{"formula": "NbRu", "sg": "P4/nmm, No. 129", "xc": "SevenNet-l3i5 (machine-learned potential)", "volume [Å³ per atom]": 16.2, "experiment": "NbRu (P4/mmm): volume = 15.21 Å³/atom (diffraction)"}
{"formula": "SiBi3O7", "sg": "C2221, No. 20", "xc": "r2SCAN", "volume [Å³ per atom]": 13.2}
{"formula": "Ag6CdAl", "sg": "P4/mmm, No. 123", "xc": "LDA", "volume [Å³ per atom]": 16.2}
{"formula": "HfZr2TiO8", "sg": "C222", "case": "-1.5% biaxial strain in the (010) plane", "xc": "MACE-MPA-0 (machine-learned potential)", "volume [Å³ per atom]": 13.9}
{"formula": "Mo3Rh4Ni", "sg": "Cmm2", "xc": "r²SCAN+rVV10", "volume [Å³ per atom]": 14.0}
{"formula": "MnCo7", "sg": "Fm-3m, No. 225", "case": "3 GPa", "xc": "r2SCAN", "remark": "doubtful", "volume [Å³ per atom]": 11.0}
{"formula": "Hf4FeZn3", "sg": "P4/mmm, No. 123", "case": "FM ordering", "xc": "PBEsol", "volume [Å³ per atom]": 16.7}
{"formula": "Zr2CrWN4", "sg": "C2/m, No. 12", "xc": "r2SCAN", "volume [Å³ per atom]": 10.8}